| Compound | Space group | Functional | Remark | Result | observed |
|---|---|---|---|---|---|
| perovskite-type CdVO3 | - | r²SCAN+U | - | site magnetic moment (max.) 0.79 μB; magnetization 0.00 T; magnetic energy difference ΔE = E_other − EFM (lowest-energy other order) -19 meV per magnetic atom | - |
| MnFeGa2 | I4/mmm | r2SCAN | - | site magnetic moment (max.) 3.33 μB; magnetization 0.00 T; magnitude of the spin polarization at the Fermi level 0.00 %; magnetic energy difference ΔE = E_other − EFM (lowest-energy other order) -53 meV per magnetic atom | - |
| MnCoGe | P4/nmm | r2SCAN | - | site magnetic moment (max.) 3.77 μB; magnetization 0.00 T; magnitude of the spin polarization at the Fermi level 0.00 %; magnetic energy difference ΔE = E_other − EFM (lowest-energy other order) -45 meV per magnetic atom | MnCoGe (hexagonal Ni2In-type, P63/mmc): ordered moment 2.4 μB (for Mn, NMR); MnCoGe (orthorhombic TiNiSi-type, Pnma): saturation moment per atom 1.287 μB (literature measurement) |
| Li2FeO3 | C2/m | HSE06 | - | site magnetic moment (max.) 3.17 μB; magnetization 0.00 T; magnetic energy difference ΔE = E_other − EFM (lowest-energy other order) -61 meV per magnetic atom | - |
| Ba4ScCrRu2O12 | P4/mmm | r2SCAN | - | site magnetic moment (max.) 2.27 μB; magnetization 0.13 T; magnetic energy difference ΔE = E_other − EFM (lowest-energy other order) -174 meV per magnetic atom | - |
| Cu2Co3O5 | P3m1 | r²SCAN+U | - | site magnetic moment (max.) 2.32 μB; magnetization 0.00 T; magnetic energy difference ΔE = E_other − EFM (lowest-energy other order) -120 meV per magnetic atom | - |
| RhVOF4 | P-1 | r²SCAN+U | - | site magnetic moment (max.) 1.45 μB; magnetization 0.00 T; magnitude of the spin polarization at the Fermi level 0.00 %; magnetic energy difference ΔE = E_other − EFM (lowest-energy other order) -9 meV per magnetic atom | - |
| Ru2SiO6 | Pnma | r2SCAN | - | site magnetic moment (max.) 0.73 μB; magnetization 0.00 T; magnetic energy difference ΔE = E_other − EFM (lowest-energy other order) -91 meV per magnetic atom | - |
| LuIrO4 | Pnnm | HSE06 | - | site magnetic moment (max.) 0.83 μB; magnetization 0.00 T; magnetic energy difference ΔE = E_other − EFM (lowest-energy other order) -8 meV per magnetic atom | - |
| MnFeN2 | I-42d | r2SCAN | - | site magnetic moment (max.) 3.21 μB; magnetization 0.27 T; magnitude of the spin polarization at the Fermi level 100 %; magnetic energy difference ΔE = E_other − EFM (lowest-energy other order) -434.8 meV per magnetic atom | - |
| MoFe3Al6Si2 | P4/nmm | PBEsol | the magnetic order is undecided | site magnetic moment (max.) 0.19 μB; magnetization 0.01 T; magnitude of the spin polarization at the Fermi level 64 %; magnetic energy difference ΔE = E_other − EFM (lowest-energy other order) 0.0 meV per magnetic atom | - |
| In2MoO5 | Cc | r²SCAN+U | - | site magnetic moment (max.) 1.07 μB; magnetization 0.00 T; magnetic energy difference ΔE = E_other − EFM (lowest-energy other order) -3 meV per magnetic atom | - |